First-principles data

| formula | symmetry | system | experiment | theory | remark | computed band gap [eV] |
|---|---|---|---|---|---|---|
| Mg2LaNi | Cmcm | (001) surface, 12.4 Å film | - | DFT (r2SCAN) | - | 0.00 |
| orthorhombic BaCl₂ | Pnma | (001)-oriented surface, 9.4 Å film | - | HSE06@PBE | - | 6.55 |
| ScGaAlInO₆ | R3 | - | - | hybrid DFT (HSE06) | - | 5.07 |
| cubic BaZrO₃ | Pm3̄m | - | band gap = 5.3 eV (cubic perovskite) | optB88-vdW | - | 3.10 |
| Al₅PAs₃Sb | Imm2 | (010)-oriented surface, 4.1 Å film | - | PBE+D3(BJ) | - | 1.40 |
| Zn₁₀S₆TeSe₃ | P1 | - | - | DFT (PBEsol) | - | 1.60 |
| CsGeI₃ | R3m | - | band gap = 1.6 eV | rSCAN | - | 1.13 |
| rock-salt CsCl | Fm-3m | - | CsCl (Pm-3m): band gap = 8.3 eV | SCAN | - | 5.35 |
| NbSiAs | P4/nmm | (100) surface, 8.8 Å film | bulk NbSiAs (PbFCl type, P4/nmm): band gap = 0 eV (a metal, no gap) | DFT-LDA | - | 0.00 |
| SnGeSb₄Te₈ | C2/m | two-dimensional structure, 2 layers | - | HSE06@PBE | - | 0.59 |
| BaCd₂Sb₂ | - | (101̄1) slab, about 7 Å thick (on the ordered crystal's own axes), with Sr for the outermost Ba | - | DFT-LDA | - | 0.63 |
| Sn2GeSeTe2 | P3m1 | (11-20) surface, 8.5 Å film | - | HSEsol | - | 1.15 |
| L10 NiFe | P4/mmm | (110) surface, 8.7 Å film | - | DFT (PBEsol) | - | 0.00 |
| NbPSe | Immm | (100)-oriented surface, 3.4 Å film | - | DFT (r2SCAN) | - | 0.00 |
| BAs | Fmm2 | two-dimensional structure, 4 layers | bulk BAs (cubic, F-43m): band gap = 1.81 eV | rVV10 | doubtful | 0.26 |
| InGaAl₂N₄ | P3m1 | - | - | HSE06@PBE | - | 2.15 |
| GaTaO₄ | I4₁/amd | (110)-oriented surface, 6.8 Å film | bulk GaTaO4 (P2/c): band gap = 4.61 eV (powder, diffuse reflectance) | optB88-vdW | - | 3.10 |
| Cr2TaNbO8 | C222 | - | - | DFT (PBEsol) | - | 0.00 |
| brannerite-type CdV₂O₆ | C2/m | (010)-oriented surface, 3.5 Å film | - | DFT (PBEsol) | - | 2.50 |
| Ba4Cl5F3 | Pm | - | - | HSE06@PBE | - | 6.58 |
| CaBi₂ | Cmcm | (001)-oriented surface, 9.1 Å film | bulk CaBi2 (Cmcm): band gap = 0 eV (a metal, no gap) | r2SCAN+rVV10 | - | 0.00 |
| Hf₄TiSnS₁₂ | P1̄ | - | - | rev-vdW-DF2 | - | 0.17 |
| corundum-type In₂O₃ | - | (0001)-oriented surface, 9.6 Å film | bulk In2O3 (corundum type, R-3c): band gap = 3.0 eV (approximate) | HSE06@PBE | - | 2.99 |
| GaAlSb2 | Pmc21 | (010) surface, 15.0 Å film | - | HSE06@PBE | - | 1.16 |
| Ta2O5 | Cmmm | - | Ta2O5 (Amm2): band gap = 4.0 eV (powder, diffuse reflectance) | WC | - | 2.08 |
| wurtzite AgBr | P63mc | - | AgBr (Fm-3m): band gap = 2.5 eV (powder, UV-vis diffuse reflectance) | PBE0+D3(BJ) | - | 3.07 |
| wurtzite HgTe | P6₃mc | (101̄0)-oriented surface, 12.0 Å film | bulk HgTe (F-43m): band gap = 0 eV (a semimetal, at an unstated temperature) | PBEsol+D3 | - | 0.91 |
| BiSbSe₂Te | R3m | two-dimensional structure, 2 layers | bulk BiSbSe2Te (tetradymite solid solution, R-3m): band gap = 0.3 eV (77 K, scanning tunneling spectroscopy) | hybrid DFT (HSE06) | - | 0.61 |
| B32 LiZn | - | - | - | revPBE | - | 0.00 |
| Sn₂AsBr | Pmn2₁ | two-dimensional structure, 2 layers | - | HSE06@PBE | - | 0.71 |
| Sc4InN5 | I4/m | (001) surface, 4.5 Å film | - | DFT (PBEsol) | - | 1.42 |
| rock-salt InN | Fm3̄m | (001)-oriented surface, 11.6 Å film | bulk InN (wurtzite, P63mc): band gap = 0.67 eV (300 K) | revPBE+D3(BJ) | - | 0.00 |